Computed values

When AgLiF₂ [R3̄m] is calculated with DFT-PBEsol, the calculated band gap is 1.81 eV. We ran LAK on BaSnF6 [R-3m] and found that its calculated band gap is 6.18 eV. When rutile GeO₂ [P4₂/mnm] (strained +1.8% in shear between [001] and [100]) is calculated with DSH (remark: doubtful: the cell may not be fully relaxed), the calculated band gap is 5.12 eV. As measured, unstrained GeO2 (rutile, P42/mnm) has an optical gap of 5.35 eV (direct-allowed transition). We ran DFT-PBEsol on PbSi3CGe3 [Amm2] (+1.5% biaxial strain in the (010) plane) and found that its calculated band gap is 0.00 eV. We ran PBEsol+D3(BJ) on wurtzite MgTe and found that its calculated band gap is 2.62 eV. When it is measured, the band gap is 3.49 eV (β, wurtzite, direct). When BaTiS3 [R-3c] is calculated with DFT (LDA), the calculated band gap is 0.00 eV. When BaTiS3 (quasi-1D hexagonal, P63cm) is measured, the band gap is 0.28 eV (optical absorption). We ran hybrid DFT (HSE06) on TiMoC [Pmn21] and found that its calculated band gap is 0.00 eV. We ran DD-RSH-CAM on HfSnGe2O8 [Pmmm] and found that its calculated band gap is 4.67 eV. When Ga₃ZnBa [I4mm] is calculated with DFT (LDA), the calculated band gap is 0.00 eV. When ordered Zn₀.₂₅Cd₀.₇₅As₂ [P3̄m1] is calculated with r2SCAN+rVV10, the calculated band gap is 0.00 eV. When PtSn₂Ti₂S₁₀ [P3̄m1] is calculated with rVV10, the calculated band gap is 0.19 eV. We ran DFT-PBEsol on La₃KCs₂Te₅Se [P1] and found that its calculated band gap is 1.61 eV.